First-principles data

GeSiSn$_{2}$ (Pmm2, No. 25)
functional: optB88-vdW
mean atomic volume: 29.3 Å3/atom

NbS$_{2}$Se$_{2}$Sn, 2D slab
functional: vdW-DF-cx
mean density of states in a window of roughly ±0.2 eV centred on E$_{F}$: 0.470 states/eV per atom

Hf3Zr3N4O6 (Cm), +2% uniaxial strain along [010]
functional: r²SCAN
length of lattice vector a: 10.41 Å
lattice constant b: 4.126 Å
c lattice constant: 10.54 Å
mass per unit volume: 7.050 g/cm³
mean NN distance: 2.080 Å
min. Hf–1NN distance: 1.979 Å

Ge$_{6}$Ti$_{9}$Zr (Amm2, No. 38), at 9 GPa
functional: DFT-LDA
mean density of states in a window of roughly ±0.4 eV centred on E$_{F}$: 0.698 states/eV per atom

Ge$_{2}$Se$_{2}$SnTe (Immm, No. 71)
functional: GGA-PBEsol
formation energy from the elements: -0.22 eV/atom

Ge$_{4}$NbSc (I422, No. 97)
functional: GGA-PBEsol
formation energy from the elements: -0.24 eV/atom

S$_{3}$Sn$_{2}$Te (Ima2, No. 46)
functional: GGA-PBEsol
remark: doubtful: it includes the strain energy of another functional's geometry
formation energy from the elements: -0.30 eV/atom

In3GaTe2Se2 (P3m1), -1.2% biaxial strain in the (0001) plane
functional: PBE+D3(BJ)
strain perpendicular to the (0001) plane: 0.817 %

BaI$_{2}$ (Pnma, No. 62)
functional: GGA-PBEsol
static ε$_{r}$: 11.8

Cd$_{3}$Pt$_{3}$Sn$_{2}$ (Pm, No. 6)
functional: GGA-PBEsol
mean atomic volume: 19.2 Å3/atom

GeIrPd (P6$_{3}$/mmc, No. 194)
functional: PBEsol+SOC
mean density of states in a window of roughly ±0.2 eV centred on E$_{F}$: 0.559 states/eV per atom

Ag$_{9}$AuIn$_{2}$ (Cmmm, No. 65), at 3 GPa
functional: DFT-LDA
mean density of states in a window of roughly ±0.4 eV centred on E$_{F}$: 0.284 states/eV per atom

AlIn$_{2}$N$_{5}$Sc$_{2}$ (R3m, No. 160)
functional: revPBE
remark: doubtful: it includes the strain energy of another functional's geometry
formation energy from the elements: -0.83 eV/atom

C$_{5}$Sn$_{6}$ (C2/m, No. 12), +2.25% shear strain between [010] and [001]
functional: GGA-PBEsol
mean density of states in a window of roughly ±0.4 eV centred on E$_{F}$: 0.292 states/eV per atom
E$_{strain}$: 1.613 meV per atom
shear stress σ$_{s}$: 1.476 GPa

CCa$_{4}$Cl$_{4}$ (I4/mmm, No. 139)
functional: PET-OMAD-S (machine-learned potential)
Hill-averaged shear modulus G$_{H}$: 28.15 GPa
Young's modulus E in the Hill approximation: 71.24 GPa
C$_{11}$: 100.6 GPa
C$_{12}$: 14.72 GPa
C$_{13}$: 40.23 GPa
C$_{33}$: 65.30 GPa

O$_{3}$Ti$_{2}$ (R-3m, No. 166), at 1.5 GPa
functional: GGA-PBE
mean atomic volume: 21.8 Å3/atom
experimental value: O3Ti2 (R-3c) at ambient pressure: volume 10.44 Å³/atom (diffraction)

GeNi$_{2}$ (P6$_{3}$/mmc, No. 194), at 10 GPa
functional: GGA-PBEsol
theoretical VBM–CBM gap: 0.00 eV

MgNbO$_{6}$Ta (P-42$_{1}$m, No. 113), -1.2% biaxial strain in the (001) plane
functional: GGA-PBEsol
length of lattice vector a: 4.669 Å
c lattice constant: 9.238 Å
mass per unit volume: 6.499 g/cm³
mean NN distance: 1.983 Å
min. Nb–1NN distance: 1.970 Å
maximum distance from Nb to its first-shell neighbors: 1.992 Å

CuI, 2D slab
functional: rSCAN
theoretical direct band gap: 2.593 eV

HfFe3 (R-3m)
functional: PET-OMat-S (machine-learned potential)
remark: without LO-TO splitting
highest phonon wavenumber at q = 0 (without LO–TO splitting): 247 cm^-1

SSeZn$_{2}$ (P3m1, No. 156)
functional: GGA-PBEsol
remark: without LO-TO splitting
highest phonon wavenumber at q = 0 (without LO–TO splitting): 302 cm^-1

Pt2Mo-type Ni$_{2}$V, at 1.5 GPa
functional: LDA (VWN)
mean density of states in a window of roughly ±0.2 eV centred on E$_{F}$: 0.890 states/eV per atom
average v$_{F}$: 3.381 10⁵ m/s

wurtzite CdS (P63mc)
functional: AM05
remark: without LO-TO splitting
highest phonon wavenumber at q = 0 (without LO–TO splitting): 292 cm^-1
experimental value: CdS (F-43m): highest zone-centre phonon 246 cm⁻¹ (film, 4.1 nm, 100 K, in situ resonant Raman)

Ba3Sn2 (P43212)
functional: HSE
theoretical direct band gap: 1.039 eV

AlNbO4 (Cmmm), +2% uniaxial strain along [001]
functional: SevenNet-l3i5 (machine-learned potential)
E$_{strain}$: 4.042 meV per atom
σ (uniaxial, tension positive): 6.059 GPa

B$_{4}$MoV (Pmmm, No. 47)
functional: MACE-MPA-0 (machine-learned potential)
lowest optical-branch frequency at the BZ center (negative for an imaginary mode): 165.3 cm^-1

CuAu-type CuInSe$_{2}$, -2% biaxial strain in the (001) plane
functional: WC
lowest optical-branch frequency at the BZ center (negative for an imaginary mode): 48.10 cm^-1

GeNa$_{2}$NiO$_{4}$ (P-3m1, No. 164)
functional: GGA-PBEsol
length of lattice vector a: 3.037 Å
c lattice constant: 12.67 Å
mass per unit volume: 3.959 g/cm³
mean NN distance: 2.029 Å

CdZn$_{3}$ (Pmm2, No. 25), +1.6% uniaxial strain along [010], other dimensions held
functional: GGA-PBE
mean density of states in a window of roughly ±0.2 eV centred on E$_{F}$: 0.282 states/eV per atom
average v$_{F}$: 10.87 10⁵ m/s
E$_{strain}$: 1.499 meV per atom
σ (uniaxial, tension positive): 2.050 GPa

Cd2Ga2O5 (P-3m1)
functional: PBE0@PBE
theoretical VBM–CBM gap: 2.70 eV

ThCr2Si2-type KNi2Se2 (I4/mmm)
functional: r²SCAN
mean density of states in a window of roughly ±0.2 eV centred on E$_{F}$: 1.101 states/eV per atom

LaZnPO (P4/nmm), +1% biaxial strain in the (100) plane, other dimensions held
functional: GGA-PBE
lowest optical-branch frequency at the BZ center (negative for an imaginary mode): 51.51 cm^-1